LuYO3 in P3m1, no. 156
functional: MACE-MPA-0 (machine-learned potential)
isotropic shear modulus μ (Hill approximation): 49.02 GPa
Young's modulus (Voigt–Reuss–Hill average): 133.1 GPa
C11: 263.8 GPa
C12: 148.3 GPa
C13: 104.1 GPa
C33: 191.8 GPa

YTlOSe in Pmm2, no. 25
functional: PBE0@PBE
calculated band gap: 1.93 eV

MgCdZn2O4 in P-4m2, no. 115, superlattice with a 2 + 2 repeat
functional: SevenNet-l3i5 (machine-learned potential)
ΔHf: -1.61 eV/atom

Mo3Ir in Pm-3n, no. 223
functional: PET-MAD-S 1.6 (machine-learned potential)
volume: 15.3 A^3/atom

Cs2PtC2 in P-3m1, no. 164
functional: r2SCAN
volume: 29.4 A^3/atom
observed: volume = 28.71 Å³/atom (diffraction)

In2B2N2SbAs in R3m, 2 + 2 superlattice
functional: PET-OMat-S (machine-learned potential)
volume: 16.5 A^3/atom

PbZnO2 in P4mm
functional: rev-vdW-DF2
volume: 16.4 A^3/atom

HfSiC2 in P63mc, no. 186
functional: PBEsol
volume: 13.0 A^3/atom